Calculated properties

MACE-MPA-0 (machine-learned potential) gives Ge3Si8C (P3m1, #156) a volume of 19.4 Å³ per atom. PBEsol gives Sn4Pt3RhLa2 (P-4m2, #115) a volume of 22.0 Å³ per atom. r²SCAN predicts that PdAu2Al4 (R-3m) has a volume of 17.9 Å³ per atom. PET-OMAD-S+D3(BJ) (machine-learned potential) gives C6H8N2O3 (C2/c) (at 6 GPa) a volume of 7.0 Å³ per atom. In the lab, C6H8N2O3 (C2/c) at ambient pressure shows a volume of 9.15 Å³/atom (120 K, diffraction). WC predicts that Ba5As2OSe (P4/mmm, #123) has a volume of 33.7 Å³ per atom. PET-OMat-S (machine-learned potential) predicts that LiScTaCoCu2Al3 (Pm) has a volume of 15.2 Å³ per atom. rev-vdW-DF2 predicts that MoV2Te6 (P-6m2, #187) has a volume of 26.0 Å³ per atom. r²SCAN gives ZnS (P63mc, #186) a volume of 19.6 Å³ per atom. When it is measured, the volume is 19.78 Å³/atom (16-layer polytype, diffraction). SCAN+rVV10 predicts that C12H12O4 (C2/m) (at 4.5 GPa) has a volume of 7.1 Å³ per atom. Experiment gives C12H12O4 (C2/m) at ambient pressure a volume of 9.20 Å³/atom (293 K, diffraction). r²SCAN predicts that LiBSe2 (I-42d, #122) has a volume of 17.7 Å³ per atom. PBEsol gives Zn2Pb2SSe3 (P3m1, #156) a volume of 27.9 Å³ per atom. r²SCAN gives PbGe3C2 (P3m1, #156) a volume of 17.9 Å³ per atom. r²SCAN gives AlAg2Ni3 (C2/m, #12) a volume of 13.1 Å³ per atom. vdW-DF3-opt2 predicts that Cu5NiRu2 (P3m1, #156) has a volume of 12.1 Å³ per atom. PET-OMAD-S (machine-learned potential) predicts that α-PbO2 (+1.6% [001] uniaxial strain) has a volume of 13.9 Å³ per atom. In the lab, unstrained PbO2 (Pbcn) shows a volume of 13.49 Å³/atom (diffraction). PET-OMat-S (machine-learned potential) gives Li2TlAsS4 (I-42m) (+1.5% biaxial strain in the (100) plane) a volume of 23.7 Å³ per atom.